InMgCuTe3 (C222_1) | r2SCAN+rVV10 | shear modulus G 18 GPa | Young's modulus 47 GPa
β-Cu3Ti(021) surface | r2SCAN meta-GGA | adsorption energy of H2O calculated with the r²SCAN functional -1.14 eV | adsorption energy of NH3 calculated with the r²SCAN functional -1.44 eV | r2SCAN adsorption energy difference (H2O minus NH3) 0.301 eV
Ru2Ba3O9 (R-3m) | r2SCAN+U | bulk modulus K 106 GPa
YRbTe2(10-10) surface (P6_3/mmc) | the study of adsorption in HSE06 (starting from r2SCAN+rVV10's structures) | energy of adsorption of CO from the Heyd–Scuseria–Ernzerhof (HSE06) functional -0.47 eV
Bi2ZnCa(101) surface (P4/nmm) | r2SCAN meta-GGA | work function Φ 4.1 eV
Y15CrAu16 (Fm-3m) | DFT (PBEsol) | formation energy from the elements -0.8 eV per atom
Nb3Te (Pm-3n), (110) surface | RPBE | ΔE_H (RPBE) -0.78 eV | ΔE_N (RPBE) -2.04 eV | RPBE adsorption energy of H relative to that of N 1.265 eV
Mn2LaSi2 (I4/mmm), non-spin-polarized | r2SCAN meta-GGA | volume per atom 17 Å³ per atom; vs lab value: Mn2LaSi2 (I4/mmm): volume = 17.96 Å³/atom (diffraction)
ScSbO4 (C2/c) | HSE06 hybrid DFT | volume per atom 11 Å³ per atom
alpha-LiAlO2 (R-3m) | evGW0 | calculated VBM–CBM gap 10.5 eV
CrTa7 (R-3m) | r2SCAN meta-GGA | average energy of a set of vacancies 2.78 eV
ScTe2(201) surface (Pnma) | r2SCAN+rVV10 | surface energy σ 0.5 J/m²
Sc2BiSe (R-3m) | r2SCAN+rVV10 | formation energy from the elements -1.3 eV per atom
K5GeAs3(100) surface (Pnma) | the study of adsorption in HSE06 (starting from r2SCAN's structures) | HSE06-calculated sulfur adsorption energy ΔE_S -1.24 eV
Pd2B (Pnnm), Cd as a dilute alloying solute | r2SCAN meta-GGA | Cd solution enthalpy 0.96 eV | solution energy of Cd at the solubility limit 1.65 eV | volume change per Cd solute atom 5.2 Å3 | Cd–vacancy binding energy 0.89 eV
BaAgP (P63/mmc), Pd on Ag's site | the study of a defect (r2SCAN+rVV10, against HSE06's band edges) | ΔH_f of the defect at E_F = E_VBM + E_g/2 in its most favorable growth limit -0.02 eV
Cd4OS3 (Pmn2_1) | r2SCAN meta-GGA | magnetic moment per atom 0.0 μB per atom
Ba2Li2Se3 (R-3m) | r2SCAN+rVV10 | magnetic moment per atom 0.0 μB per atom
W7Mo24Pt (Fm-3m), (311) surface | DFT (PBEsol) | surface energy σ 3.4 J/m²
GaUGe2 (P4/mmm) | r2SCAN meta-GGA | shear modulus G 59 GPa | Young's modulus 145 GPa
quartz-type BAsO4 | r2SCAN meta-GGA | surface V_O formation energy 0.34 eV
alpha-PbO (P4/nmm) | optB86b-vdW | magnetic moment per atom 0.0 μB per atom
TaGaBa4O8 (Cmmm) | r2SCAN meta-GGA | elongation of the equilibrium crystal habit 1.097 | equilibrium crystal shape (ECS) flatness 1.48 | relative area of the most exposed facet family in the Wulff construction 43 % | mean specific surface energy of the Wulff polyhedron 0.70 J/m² | formation energy of a 5 nm nanoparticle -2.888 eV per atom | ECS sphericity 0.86
AlBaBO4(010) surface (Cm) | r2SCAN meta-GGA | E_vac − E_VBM 6.2 eV